DFT results

| compound | space group | system | functional | remark | volume per atom [Å^3/atom] | experiment |
|---|---|---|---|---|---|---|
| fluorite-type germanium dioxide | - | - | PBEsol+D3(BJ) | - | 8.9 | GeO2 (P42/mnm): volume 9.21 Å³/atom (diffraction) |
| C$_{3}$Cr$_{2}$Ti$_{2}$ | C2/m | - | OFR2 | - | 10.4 | - |
| Cu$_{2}$In$_{2}$S$_{3}$Te | C2 | under 3 GPa pressure | MACE-MPA-0+D3(BJ) (machine-learned potential) | - | 22.1 | - |
| CdTe$_{6}$Zn$_{5}$ | P3m1 | - | r2SCAN meta-GGA | - | 29.6 | - |
| PdTa$_{3}$ | Cmmm | under 4 GPa pressure | r2SCAN meta-GGA | - | 16.8 | - |
| PtSe$_{3}$TeV | Cm | +1% biaxial strain parallel to (100) | rev-vdW-DF2 | - | 22.0 | - |
| S$_{2}$Sc$_{4}$Te | Cmcm | +1.5% biaxial strain parallel to (010) | r2SCAN meta-GGA | - | 20.7 | - |
| S$_{4}$Se$_{4}$TaW$_{3}$ | Imm2 | - | HSE06+D3(BJ) | - | 18.2 | - |
| B$_{4}$CrMgMn$_{2}$ | Pmmm | - | HSE06 hybrid DFT | - | 8.8 | - |
| Na$_{2}$O (sodium oxide) | Fd$\bar{3}$m | +2% biaxial strain parallel to (111) | DFT-LDA | - | 39.7 | unstrained Na2O (Fm-3m): volume 14.25 Å³/atom (diffraction) |
| alpha-niobium dioxide | - | - | MACE-MPA-0 (machine-learned potential) | - | 12.2 | volume 11.68 Å³/atom (diffraction) |
| CdCo$_{6}$Cu$_{2}$Si$_{3}$ | Cmmm | - | r2SCAN meta-GGA | - | 11.2 | - |
| Nb15V | Cmmm | - | r2SCAN meta-GGA | - | 17.7 | - |
| C18H24N2O4 | P-1 | at 1 GPa | rVV10 | doubtful: the cell isn't fully relaxed | 8.0 | C18H24N2O4 (P-1) at ambient pressure: volume 9.02 Å³/atom (93 K, diffraction) |
| Co$_{6}$TaTi | Pmm2 | - | EAM (force field) | - | 12.4 | - |
| Cu$_{2}$Sn$_{2}$Y | P4/nmm | -2% biaxial strain parallel to (001) | HSE06 hybrid DFT | - | 20.2 | - |
| Br (bromine) | Cmce | - | r²SCAN+D3(BJ) | - | 31.3 | volume 32.25 Å³/atom (80 K, diffraction) |
| Ru3Ni2Co2 | R-3m | - | DFT (PBEsol) | - | 11.9 | - |
| AgAu$_{3}$ | I4/mmm | - | DFT-LDA | - | 16.5 | - |
| B2 RuTi | - | -1.5% [111] uniaxial strain | DFT (PBEsol) | - | 14.0 | unstrained RuTi (Pm-3m): volume 14.42 Å³/atom (diffraction) |
| B$_{2}$O$_{6}$RbV | Pmn2$_{1}$ | - | PBE+U | - | 14.4 | - |
| TiSnTaS6 | R3 | - | r²SCAN+D3(BJ) | - | 21.2 | - |
| Cd2ZnS2Te | P3m1 | +0.75% uniaxial strain along [1-100] | Stillinger-Weber (force field) | - | 25.8 | - |
| C$_{10}$H$_{8}$N$_{2}$O$_{2}$Te | P$\bar{1}$ | - | r²SCAN+D3(BJ) | doubtful: it relaxed to a cell whose proportions differ from the given one's by over 8% | 10.3 | - |